First-principles data

In4AuCu [I422] by HSE (remark: without LO-TO splitting) → highest-frequency Γ mode without LO–TO splitting 171 cm⁻¹
tetragonal LaScIr [P4/nmm, No. 129] by GGA-PBEsol (remark: without LO-TO splitting) → highest-frequency Γ mode without LO–TO splitting 252 cm⁻¹
trigonal CsSrScI6 [P312, No. 149] by GGA-PBEsol (remark: without LO-TO splitting) → highest-frequency Γ mode without LO–TO splitting 215 cm⁻¹
InGaS2 [I4/mcm] by GGA-PBEsol (remark: without LO-TO splitting) → highest-frequency Γ mode without LO–TO splitting 373 cm⁻¹
Zn2Hg4Se3S3 [P1], on the lattice of Cd2Hg4Se3S3 by PET-OMAD-S (machine-learned potential) (remark: without LO-TO splitting) → highest-frequency Γ mode without LO–TO splitting 258 cm⁻¹
orthorhombic Sc3VO4Br4 [Fmm2, No. 42], under 3 GPa pressure by CHGNet 0.3.0+D3(BJ) (machine-learned potential) (remark: without LO-TO splitting) → highest-frequency Γ mode without LO–TO splitting 605 cm⁻¹
tetragonal VS2 [P42/mnm, No. 136] by HSE (remark: without LO-TO splitting) → highest-frequency Γ mode without LO–TO splitting 439 cm⁻¹; vs measured: VS2 (P-3m1): highest zone-centre phonon = 390 cm⁻¹ (powder, 5 K, far-infrared absorption in a CsI pellet)
tetragonal InHCl [I4/mmm, No. 139] by PET-OMAD-S (machine-learned potential) (remark: doubtful: it relaxed to a cell whose proportions differ from the given one's by over 8%; without LO-TO splitting) → highest-frequency Γ mode without LO–TO splitting 4123 cm⁻¹
tetragonal Ta2NbRu [P4/mmm, No. 123], biaxial ε_∥ = -2.25%, (100) plane by r²SCAN (remark: without LO-TO splitting) → highest-frequency Γ mode without LO–TO splitting 268 cm⁻¹
monoclinic V2Pd8NiRu [C2/m, No. 12], uniaxially strained by +2.4% along [010] by PET-OMat-S (machine-learned potential) (remark: without LO-TO splitting) → highest-frequency Γ mode without LO–TO splitting 230 cm⁻¹
RbK2ReO4 [I-4], +0.8% biaxial strain in the (001) plane by LC-ωPBE (remark: without LO-TO splitting) → highest-frequency Γ mode without LO–TO splitting 907 cm⁻¹
Zr2SbS [R3m] by MACE-MPA-0 (machine-learned potential) (remark: without LO-TO splitting) → highest-frequency Γ mode without LO–TO splitting 282 cm⁻¹
orthorhombic MoC [Cmcm, No. 63], under 4 GPa pressure by HSE12 (remark: without LO-TO splitting) → highest-frequency Γ mode without LO–TO splitting 576 cm⁻¹
rhombohedral BaCaTe2 [R3m, No. 160], using the BaSrTe2 cell parameters by r²SCAN (remark: without LO-TO splitting) → highest-frequency Γ mode without LO–TO splitting 177 cm⁻¹
cubic Ca3AlO [Pm-3m, No. 221], uniaxially strained by +1% along [110] by HSE03 (remark: doubtful: the k-mesh, or the interpolation on it, may be too coarse; without LO-TO splitting) → highest-frequency Γ mode without LO–TO splitting 284 cm⁻¹
tetragonal Cs2Sr2PAs [P4mm, No. 99] by r²SCAN (remark: without LO-TO splitting) → highest-frequency Γ mode without LO–TO splitting 191 cm⁻¹